{"compound": "Hg2SeTe", "space_group": "Pmc21", "system": "(110) surface, 3.9 Å film", "method": "DFT (PBEsol)", "valence band maximum below the vacuum level [eV]": 5.16}
{"compound": "rhombohedral BiMnSbTe4", "space_group": "R3m, No. 160", "system": "freestanding sheet, 2-layer slab", "method": "DFT-LDA", "remark": "doubtful", "valence band maximum below the vacuum level [eV]": 4.60}
{"compound": "cubic GaN(1 1 0)", "system": "7.9 Å thick film", "method": "DFT (PBE)", "valence band maximum below the vacuum level [eV]": 5.63, "measured": "GaN (P63mc): ionisation energy = 7.5 eV (p-type; sum of electron affinity and band gap)"}
{"compound": "ordered In0.5Ga0.5Te", "system": "freestanding sheet", "method": "DFT (PBE)", "valence band maximum below the vacuum level [eV]": 5.35}
{"compound": "orthorhombic SnAg2BaSe4(0 1 0)", "space_group": "I222, No. 23", "system": "3.9 Å thick film", "method": "r2SCAN+rVV10", "valence band maximum below the vacuum level [eV]": 5.92}
{"compound": "Sb2S3", "system": "freestanding sheet", "method": "PBE+D3", "valence band maximum below the vacuum level [eV]": 5.76}
{"compound": "trigonal ordered Sc0.5Al0.5N(11-20)", "space_group": "P3m1, No. 156", "system": "6.7 Å thick film", "method": "DFT (PBEsol)", "valence band maximum below the vacuum level [eV]": 4.45}
{"compound": "B1 NaH(0 0 1)", "system": "7.2 Å thick film", "method": "DFT (PBE)", "valence band maximum below the vacuum level [eV]": 4.17}
{"compound": "rhombohedral Al2CS(11-20)", "space_group": "R-3m, No. 166", "system": "9.6 Å thick film", "method": "DFT (PBEsol)", "valence band maximum below the vacuum level [eV]": 4.78}
{"compound": "monoclinic AlCl3", "space_group": "C2/m, No. 12", "system": "freestanding sheet, 2-layer slab", "method": "PBE+D3(BJ)", "valence band maximum below the vacuum level [eV]": 7.82}
{"compound": "rhombohedral ordered In0.5Ga0.5As0.5Sb0.5(11-20)", "space_group": "R3m, No. 160", "system": "4.4 Å thick film", "method": "DFT (PBE)", "valence band maximum below the vacuum level [eV]": 4.97}
{"compound": "trigonal BiAgAsI(11-20)", "space_group": "P3m1, No. 156", "system": "8.5 Å thick film", "method": "PBE0@PBE", "valence band maximum below the vacuum level [eV]": 5.85}
{"compound": "monoclinic Te2GeO6(0 1 0)", "space_group": "P21/c, No. 14", "system": "6.9 Å thick film", "method": "HSE06@PBE", "valence band maximum below the vacuum level [eV]": 7.39}
{"compound": "Li2ClBr", "space_group": "P4/mmm", "system": "(110) surface, 16.0 Å film", "method": "DFT (PBE)", "valence band maximum below the vacuum level [eV]": 6.88}
{"compound": "trigonal BiTeI", "space_group": "P3m1, No. 156", "system": "freestanding sheet, 2-layer slab", "method": "HSE06@PBE", "remark": "doubtful", "valence band maximum below the vacuum level [eV]": 6.15}
{"compound": "In3P2As", "space_group": "P3m1", "system": "(11-20) surface, 6.3 Å film", "method": "DFT (PBEsol)", "valence band maximum below the vacuum level [eV]": 5.11}
{"compound": "monoclinic ordered In0.5Ga0.5Se0.5Te0.5(1 0 0)", "space_group": "C2, No. 5", "system": "12.7 Å thick film", "method": "DFT (PBE)", "valence band maximum below the vacuum level [eV]": 5.09}
{"compound": "orthorhombic Ta2O5(1 0 0)", "space_group": "Cmmm, No. 65", "system": "9.7 Å thick film", "method": "DFT (PBEsol)", "valence band maximum below the vacuum level [eV]": 6.17}
{"compound": "β-GaSe", "system": "freestanding sheet, thickness 1 layer", "method": "PBE+rVV10L", "valence band maximum below the vacuum level [eV]": 5.87, "measured": "GaSe (P-6m2): ionisation energy = 5.4 eV (ultraviolet photoemission in ultrahigh vacuum)"}
{"compound": "tetragonal GeSc2Te4(1 0 0)", "space_group": "I-4m2, No. 119", "system": "8.9 Å thick film", "method": "DFT (PBE)", "valence band maximum below the vacuum level [eV]": 4.76}
{"compound": "1T-PtSSe", "system": "freestanding sheet, 2-layer slab", "method": "DFT-LDA", "remark": "doubtful", "valence band maximum below the vacuum level [eV]": 5.79}
{"compound": "monoclinic Ag2CO3(0 0 1)", "space_group": "P21/m, No. 11", "system": "4.9 Å thick film", "method": "DFT (PBE)", "valence band maximum below the vacuum level [eV]": 5.82}
{"compound": "cubic MoCaBa2O6(1 1 0)", "space_group": "Fm-3m, No. 225", "system": "11.8 Å thick film", "method": "r2SCAN meta-GGA", "valence band maximum below the vacuum level [eV]": 5.12}
{"compound": "monoclinic ordered InTe0.5Se0.5", "space_group": "Cm, No. 8", "system": "freestanding sheet, thickness 1 layer", "method": "vdW-DF-cx", "remark": "doubtful", "valence band maximum below the vacuum level [eV]": 5.56}
{"compound": "trigonal Na3ClI2(11-20)", "space_group": "P-3m1, No. 164", "system": "8.8 Å thick film", "method": "DFT (PBE)", "valence band maximum below the vacuum level [eV]": 5.81}
{"compound": "BiSbTe3", "space_group": "P21/m", "system": "sheet, 1 layer", "method": "DFT-LDA", "valence band maximum below the vacuum level [eV]": 5.36}
{"compound": "BaFI", "system": "freestanding sheet", "method": "PBE+D3(BJ)", "valence band maximum below the vacuum level [eV]": 6.81}
{"compound": "GeSi2N4", "space_group": "P21/m", "system": "(010) surface, 5.9 Å film", "method": "PBE0@PBE", "valence band maximum below the vacuum level [eV]": 7.44}
{"compound": "rhombohedral ZrSrO2(11-20)", "space_group": "R3m, No. 160", "system": "7.3 Å thick film", "method": "HSE06@PBE", "remark": "doubtful: the step to a band edge, which was taken from another method's bands, may not hold here", "valence band maximum below the vacuum level [eV]": 2.48}
{"compound": "trigonal Cd2MgO3(10-10)", "space_group": "P-3m1, No. 164", "system": "5.6 Å thick film", "method": "DFT (PBEsol)", "valence band maximum below the vacuum level [eV]": 5.67}
{"compound": "rock-salt AlN(0 0 1)", "system": "6.1 Å thick film", "method": "PBE0@PBE", "valence band maximum below the vacuum level [eV]": 6.08, "measured": "AlN (P63mc): ionisation energy = 9.5 eV (air-exposed epitaxial film, unchanged after sputter and anneal, synchrotron ARUPS)"}
{"compound": "rhombohedral AlTlSSe(11-20)", "space_group": "R3m, No. 160", "system": "7.3 Å thick film", "method": "DFT (PBEsol)", "valence band maximum below the vacuum level [eV]": 5.50}